DFT results

TaLiN2(0001) slab [R-3m] by DFT (r2SCAN) → E_vac − E_VBM 3.3 eV
B1 cadmium oxide(100) slab by DFT (r2SCAN) → E_vac − E_VBM 5.0 eV
MgCdZn2S4 [I-42m], (102) surface by DFT (r2SCAN) → E_vac − E_VBM 6.4 eV
SrCa(O2)2 [C2], (10-1) surface by DFT (r2SCAN) → E_vac − E_VBM 4.7 eV
Th2CsP3(0001) slab [P-3m1] by r²SCAN+rVV10 → E_vac − E_VBM 1.7 eV
Al7CoO12(10-11) slab [R-3], treated as non-magnetic by DFT (r2SCAN) → E_vac − E_VBM 5.8 eV
BeB2O4(101) slab [I-42d] by DFT (r2SCAN) → E_vac − E_VBM 7.6 eV
beryllium tungstate(110) slab [F-43m] by DFT (r2SCAN) → E_vac − E_VBM 8.7 eV
AlBe2CuTe4(110) slab [Pmn21] by r²SCAN+rVV10 → E_vac − E_VBM 5.3 eV
InYTe2(0001) slab [R-3m] by DFT (r2SCAN) → E_vac − E_VBM 3.9 eV
Sc2YGe6SbTe12(110) slab [C2/m] by r²SCAN+rVV10 → E_vac − E_VBM 4.9 eV
ReTaO6(001) slab [P21] by r²SCAN+rVV10 → E_vac − E_VBM 7.9 eV
Sn4ZrGaLuO13(101) slab [C2/m] by DFT (r2SCAN) → E_vac − E_VBM 6.9 eV
Hf7Ca2O16(2-1-11) slab [P-31m] by DFT (r2SCAN) → E_vac − E_VBM 6.8 eV
Ga3BO6(101) slab [Pnma] by r²SCAN+rVV10 → E_vac − E_VBM 7.3 eV
pure-silica zeolite A (SiO2), (111) surface plane by DFT (r2SCAN) → E_vac − E_VBM 8.5 eV [experiment: SiO2 (amorphous): ionisation energy 9.4 eV]
MgAs2O6 [P-31m], (10-12) surface by DFT (r2SCAN) → E_vac − E_VBM 7.7 eV
β-MgCl2 [P-3m1], (0001) surface by r²SCAN+rVV10 → E_vac − E_VBM 8.5 eV
Be4BO4N(11-20) slab [R3m] by DFT (r2SCAN) → E_vac − E_VBM 5.8 eV
LaSb [P63/mmc], (21-30) surface by r²SCAN+rVV10 → E_vac − E_VBM 3.9 eV
ZnLi4TeO6(11-2) slab [C2/c] by DFT (r2SCAN) → E_vac − E_VBM 6.3 eV
barium copper sulfur fluoride(102) slab [P4/nmm] by DFT (r2SCAN) → E_vac − E_VBM 3.1 eV
Tl2SrO2 [R-3m], (0001) surface by DFT (r2SCAN) → E_vac − E_VBM 5.2 eV
Ca3Pb2As2Se2 [P-3m1], (0001) surface by r²SCAN+rVV10 → E_vac − E_VBM 4.2 eV
zirconium diselenide(0001) slab [P63/mmc] by DFT (r2SCAN) → E_vac − E_VBM 4.6 eV [experiment: ZrSe2 (P-3m1): ionisation energy 6.12 eV (single crystal, (001) face, photoemission)]
YAgO2 [R-3m], (10-17) surface by DFT (r2SCAN) → E_vac − E_VBM 4.7 eV
Al2MgGeSb4(102) slab [I-42m] by r²SCAN+rVV10 → E_vac − E_VBM 5.0 eV
V2Ca4O9(110) slab [P-1] by r²SCAN+U → E_vac − E_VBM 6.9 eV
ordered MgSe0.5S0.5(001) slab [Pnma] by DFT (r2SCAN) → E_vac − E_VBM 6.0 eV
TiLi2N2(001) slab [Pmma] by DFT (r2SCAN) → E_vac − E_VBM 5.0 eV
Zr3HfLiNaN6(2-1-14) slab [P3112] by DFT (r2SCAN) → E_vac − E_VBM 4.1 eV
PaLiO3(130) slab [C2221] by r²SCAN+rVV10 → E_vac − E_VBM 6.2 eV